crystal, symmetry, system, method, remark, result, observed
Mn2AlGe, "I4mm, tetragonal", +2% uniaxial strain along [110], HSEsol, "doubtful: the average over energy may be far from the value at the Fermi level itself, and can even change the other way", mean density of states in a window of roughly ±0.2 eV centred on E_F 0.240 states/eV per atom, -
AgSnF6, "P-1, triclinic", -1.5% biaxial strain in the (001) plane, r²SCAN, doubtful: two programs disagree under PBEsol, cell volume per atom 14.4 Å³/atom, unstrained AgSnF6 (P-1): volume = 14.73 Å³/atom (diffraction)
FeB-type HfSi, -, at 2.5 GPa, PET-OMAD-S (machine-learned potential), -, cell volume per atom 16.4 Å³/atom, HfSi (Pnma) at ambient pressure: volume = 16.97 Å³/atom (diffraction)
MgCd5Se6, "R3, rhombohedral", -, SevenNet-l3i5+D3(BJ) (machine-learned potential), -, cell volume per atom 28.3 Å³/atom, -
AuC2N3, "Cmcm, orthorhombic", "+2.4% biaxial strain in the (001) plane, other dimensions held", evGW@r2SCAN, -, calculated smallest direct gap 5.128 eV, -
PbZn3Se2Te2, Cm, -, DD-r2SCANH, -, calculated bandgap energy 1.85 eV, -
TiRu4Zn2Ge, P4/mmm, -, HSEsol, -, mean density of states in a window of roughly ±0.2 eV centred on E_F 0.643 states/eV per atom, -
KAlC2O6, R-3, -, RPA@r2SCAN, -, E_form -2.11 eV atom⁻¹, -
TlGaSSe, "C2/m, monoclinic", +1.5% uniaxial strain along [100], HSE06, -, calculated bandgap energy 1.00 eV, -
Ni6SiSb, "P4/mmm, tetragonal", -, PET-OMat-S (machine-learned potential), -, modulus of rigidity (Hill average) 80.27 GPa; Young's modulus E in the Hill approximation 210.3 GPa; c11 270.2 GPa; c12 139.4 GPa; c13 143.9 GPa; c33 263.7 GPa, -
Ga6N2P2SbAs, P1, -, PBEsol, -, aggregate shear-wave velocity V_S 3.091 km/s; θ_D^el 388.8 K, -
TaV2Mo3, "Cmmm, orthorhombic", -, PET-MAD-S 1.6 (machine-learned potential), -, bulk modulus B 173 GPa, -
CaYPd4Mg2, "P-6m2, hexagonal", -, PBEsol, -, c33 113.2 GPa; c44 32.48 GPa; Hill-averaged Poisson ratio 0.322; v_L (polycrystal) 4.366 km/s; aggregate shear-wave velocity V_S 2.235 km/s; θ_D^el 277.7 K, -
Sc2ZrGaC, "P4/mmm, tetragonal", -, HSE06, -, c33 316.8 GPa; c44 88.75 GPa; Hill-averaged Poisson ratio 0.177; v_L (polycrystal) 7.233 km/s; aggregate shear-wave velocity V_S 4.533 km/s; θ_D^el 569.5 K, -
MnPt5, "Cmmm, orthorhombic", -, HSEsol, -, net magnetic moment μ 0.96 μ_B/atom, -
Cd4Zn2STe5, P3m1, -, PBEsol, -, calculated bandgap energy 0.19 eV, -
FrAg4Br5, Immm, -, PBEsol, -, E_form -0.57 eV atom⁻¹, -
FeSi-type CoSi, -, -1.5% uniaxial strain along [111], r²SCAN, -, cell volume per atom 10.5 Å³/atom, -
K2ThSnSe4, "P2/m, monoclinic", -, PET-MAD-S 1.6+D3(BJ) (machine-learned potential), -, bulk modulus B 35 GPa, -
fergusonite LaNbO4, "C2/c, monoclinic", -1.6% uniaxial strain along [001], WC, -, calculated bandgap energy 3.72 eV, "unstrained LaNbO4 (monoclinic fergusonite, C2/c): band gap = 4.35 eV (powder, UV-vis diffuse reflectance)"
Hf2NbBi, P4/mmm, on the lattice of Hf2NbSb, SCAN+rVV10, -, mean density of states in a window of roughly ±0.2 eV centred on E_F 0.592 states/eV per atom; average Fermi velocity 4.693 10⁵ m/s, -
Rb2LuGaBr5Cl, "P1, triclinic", -, HSE06, -, calculated bandgap energy 4.45 eV, -
AgAuSn8, "C222, orthorhombic", -2% biaxial strain in the (100) plane, r2SCAN+SOC, -, cell volume per atom 25.2 Å³/atom, -
RbAlPH, P63mc, "+3% biaxial strain in the (0001) plane, other dimensions held", r²SCAN, without LO-TO splitting, top zone-centre optical mode 1678 cm⁻¹, -